Calculated properties

Formula & Symmetry & System & Method & Result & experiment \\
\hline
Ti$_{16}$CoSi$_{31}$ & C2, #5 & - & DFT (r2SCAN) & density ρ 4.20 g/cm³; decomposition energy (negative if stable) 77 meV per atom; cohesive energy per atom 5.17 eV atom⁻¹; total DOS at the Fermi energy 0.39 per eV per atom & - \\
Gd$_{4}$Ni$_{3}$Bi$_{8}$ & P$\bar{4}$m2, #115 & - & DFT (r2SCAN) & formation energy -0.54 eV atom⁻¹ & - \\
Sc$_{12}$Al$_{11}$SbN$_{24}$ & Pm, #6 & - & hybrid DFT (HSE06) & formation energy -1.47 eV atom⁻¹ & - \\
(21$\bar{3}$2) V$_{5}$Si$_{3}$N surface & P6$_{3}$/mcm, #193 & - & DFT (r2SCAN) & γ$_{surf}$ 2.49 J/m² & - \\
spinel ZnSc$_{2}$O$_{4}$ & - & - & HSEsol & net magnetization 0.00 μB/atom & - \\
Ba$_{4}$Lu$_{6}$O$_{13}$ & Iba2, #45 & - & DFT (r2SCAN) & B$_{0}$ 107 GPa & - \\
(001) CuMg$_{2}$V$_{2}$O$_{8}$ surface & P2$_{1}$/c, #14 & - & r²SCAN+U+rVV10 & γ$_{surf}$ 1.15 J/m² & - \\
CaTiMo(AsO4)3 & R3c & (10-14) surface & r²SCAN+U & γ$_{surf}$ 0.68 J/m² & - \\
AgZnGaTe$_{3}$ & Cc, #9 & - & r²SCAN+rVV10 & net magnetization 0.00 μB/atom & - \\
Y$_{3}$BiS$_{6}$ & P2$_{1}$/m, #11 & - & r²SCAN+rVV10 & formation energy -1.92 eV atom⁻¹ & - \\
(100) Zn$_{2}$NCl surface & Pna2$_{1}$, #33 & - & DFT (r2SCAN) & r2SCAN E$_{ads}$(H$_{2}$, molecular) -0.09 eV & - \\
rock-salt VH & Fm-3m & (110) surface & DFT (r2SCAN) & E$_{vac}$ − E$_{F}$ 4.23 eV & - \\
(210) cubic zirconium oxysulfide surface & - & - & DFT (r2SCAN) & γ$_{surf}$ 1.06 J/m² & - \\
magnesiochromite (magnesium chromite) & - & neutral O-site vacancy & r²SCAN+U & change in net magnetic moment per vacancy 0.00 μ_B & - \\
Li$_{2}$RhCu & Pmmm, #47 & - & r²SCAN+rVV10 & net magnetization 0.00 μB/atom & - \\
α-iron disilicide & - & - & DFT (r2SCAN) & volume 12.2 A^3/atom & volume 12.88 Å³/atom (diffraction) \\